{"compound": "Fe₂TlSe₂", "space_group": "I4/mmm", "system": "Zn_Fe, 1 of 10 replaced", "method": "r2SCAN meta-GGA", "remark": "doubtful: the cells may differ in a second way, such as a distortion that only some of them made, so their differences needn't come from the stated change", "density of states within about 0.4 eV of the Fermi level [states/eV per atom]": 0.269, "spin polarisation near the Fermi level [%]": -96.99}
{"compound": "Zr₆PdSe₂", "space_group": "P-62m", "method": "HSE06 hybrid DFT", "remark": "doubtful: it includes the strain energy of another functional's geometry", "formation energy [eV per atom]": -0.84}
{"compound": "Ir2PdGa3", "space_group": "P4/mmm", "system": "(110) surface, 10.3 Å film", "method": "r2SCAN meta-GGA", "density of states within about 0.2 eV of the Fermi level [states/eV per atom]": 0.364}
{"compound": "Cu2ZnSnS3Se", "space_group": "P1", "system": "As substituting for S (site 2 of 3), 1 in 12", "method": "HSE06 hybrid DFT", "remark": "doubtful: a missing or small moment may come from starting with too little spin, or none", "calculated gap between filled and empty levels [eV]": 0.000}
{"compound": "MnB4", "space_group": "Pnnm", "method": "PET-OMat-S (machine-learned potential)", "volume [Å³ per atom]": 7.2, "expt.": "MnB4 (C2/m): volume 7.33 Å³/atom (diffraction)"}
{"compound": "In₃Al₂N₂P₃", "space_group": "Imm2", "system": "(010) surface, 3.8 Å thick film", "method": "r2SCAN meta-GGA", "surface energy [J/m²]": 0.76}
{"compound": "C15 LaCo₂", "space_group": "Fd-3m", "method": "DFT (PBEsol)", "remark": "doubtful: two programs disagree under PBEsol", "net magnetic moment [μB per atom]": 0.09}
{"compound": "BaAuSn₃", "space_group": "I4mm", "system": "(100) surface, 5.0 Å thick film", "method": "HSE06 hybrid DFT", "calculated band gap [eV]": 0.00}
{"compound": "Ba3Sr3AgZn2", "space_group": "P31m", "method": "HSE06 hybrid DFT", "density of states within about 0.4 eV of the Fermi level [states/eV per atom]": 1.067}
{"compound": "Ti₅VC₃N₃", "space_group": "Pm", "system": "O_N (next to 5 Ti and 1 V), 1 of 6 replaced", "method": "HSE06 hybrid DFT", "substitution energy [eV]": -1.89}
{"compound": "ordered Al₀.₇₅Ga₀.₂₅SI", "space_group": "Cm", "method": "rev-vdW-DF2", "remark": "doubtful: it includes the strain energy of another functional's geometry", "formation energy [eV per atom]": -1.02}
{"compound": "Ba₃Ag₃AlCd₂Ge₆", "space_group": "F222", "method": "DFT (PBEsol)", "remark": "doubtful: it relaxed to a cell whose proportions differ from the given one's by over 8%", "density of states within about 0.4 eV of the Fermi level [states/eV per atom]": 0.270, "energy of mixing from BaAgAlGe2 and BaAgCdGe2 in the I-4m2 structure [meV/atom]": -7.307}
{"compound": "KBa₂BiO₅", "space_group": "Immm", "method": "HSE06 hybrid DFT", "volume [Å³ per atom]": 18.7}
{"compound": "TaMoS₄", "space_group": "R3m", "system": "neutral Hᵢ, 24-atom supercell, referenced to the pure elements", "method": "r²SCAN+D3(BJ)-ATM+SOC", "formation energy [eV]": -0.49}
{"compound": "PtSbAs", "space_group": "P2₁3", "system": "neutral Sb_As, calculated in a cell of 48 atoms", "method": "r2SCAN meta-GGA", "mean outward shift of the defect site's first shell of neighbours [Å]": 0.085, "largest shift of a host atom [Å]": 0.117}
{"compound": "TaSnPt₂Se₈", "space_group": "Pm", "system": "atomically thin sheet, 1-layer-thick film", "method": "DFT-LDA", "density of states within about 0.2 eV of the Fermi level [states/eV per atom]": 0.289}
{"compound": "NiAs-type NiPo", "method": "DFT (PBEsol)", "lowest optical phonon at the zone centre (negative if imaginary) [cm⁻¹]": 88.26}
{"compound": "BaPt₂Al₂", "space_group": "I4/mmm", "system": "(100) surface, 8.5 Å thick film", "method": "DFT (PBEsol)", "remark": "doubtful", "density of states within about 0.2 eV of the Fermi level [states/eV per atom]": 0.492}
{"compound": "ordered In₂S₁.₅Se₁.₅", "space_group": "Cm", "system": "neutral V_In (site 4 of 4), 30-atom supercell, referenced to the pure elements", "method": "DFT (PBEsol)", "formation energy [eV]": 3.22}
{"compound": "Cs₃AgF₄", "space_group": "Immm", "system": "neutral V_Ag, 32-atom supercell, referenced to the pure elements", "method": "DFT (PBEsol)", "formation energy [eV]": 0.16}
{"compound": "fluorite-type PtAl₂", "space_group": "Fm-3m", "method": "r2SCAN meta-GGA", "density of states within about 0.4 eV of the Fermi level [states/eV per atom]": 0.375}
{"compound": "CaIn₂", "space_group": "P6₃/mmc", "method": "r2SCAN meta-GGA", "lattice constant a [Å]": 4.904, "lattice constant c [Å]": 7.811, "density [g/cm³]": 5.506, "mean distance to the nearest neighbour [Å]": 3.035, "shortest distance between two atoms [Å]": 2.935, "expt.": "a = 4.9, c = 7.75 Å (CaIn2 type)"}
{"compound": "V2AlC MAX phase", "space_group": "P63/mmc", "system": "Cr substituting for V, 1 in 16", "method": "PET-OMat-S (machine-learned potential)", "substitution energy [eV]": 0.71}
{"compound": "In5Ga3Sb8", "space_group": "P1", "system": "Si substituting for Ga (site 3 of 3), 1 in 6", "method": "DFT-LDA", "remark": "doubtful: it includes the strain energy of another functional's geometry", "substitution energy [eV]": 1.12}